First-principles data

[GGA-PBEsol] wurtzite SiGe (P6_3mc), +1.2% biaxial strain in the (0001) plane (remark: without LO-TO splitting): ω_max(Γ) = 402 1/cm; vs experiment: Si0.5Ge0.5 (diamond-type random alloy, Fd-3m): highest zone-centre phonon = 490 cm⁻¹ (film, 300 K, Raman scattering)
[PET-OMAD-S (machine-learned potential)] In2 P1 Sb1 (P3m1) (remark: without LO-TO splitting): ω_max(Γ) = 306 1/cm
[GGA-PBE] vacancy-ordered double perovskite Cs2SnCl6 (Fm-3m), -2% biaxial strain in the (001) plane (remark: without LO-TO splitting): ω_max(Γ) = 284 1/cm; vs experiment: unstrained Cs2SnCl6 (vacancy-ordered double perovskite, Fm-3m): highest zone-centre phonon = 308 cm⁻¹ (powder, Raman spectroscopy)
[MEAM (force field)] wurtzite AlN, -1% uniaxial strain along [11-20] (remark: without LO-TO splitting): ω_max(Γ) = 813 1/cm; vs experiment: AlN (F-43m): highest zone-centre phonon = 646 cm⁻¹ (film, infrared spectroscopic ellipsometry)
[MACE-MPA-0 (machine-learned potential)] Cu1 Hg1 I4 K1 (P222) (remark: without LO-TO splitting): ω_max(Γ) = 123 1/cm
[CHGNet 0.3.0 (machine-learned potential)] alpha-NiS (P6_3/mmc) (remark: without LO-TO splitting): ω_max(Γ) = 127 1/cm; vs experiment: NiS (R3m): highest zone-centre phonon = 370 cm⁻¹ (Raman)
[GGA-PBEsol] InAlN2 (P3m1), +1.6% biaxial strain in the (0001) plane (remark: without LO-TO splitting): ω_max(Γ) = 692 1/cm
[Stillinger-Weber (force field)] Hg1 S2 Zn1 (P3m1), +0.5% biaxial strain in the (10-10) plane (remark: without LO-TO splitting): ω_max(Γ) = 447 1/cm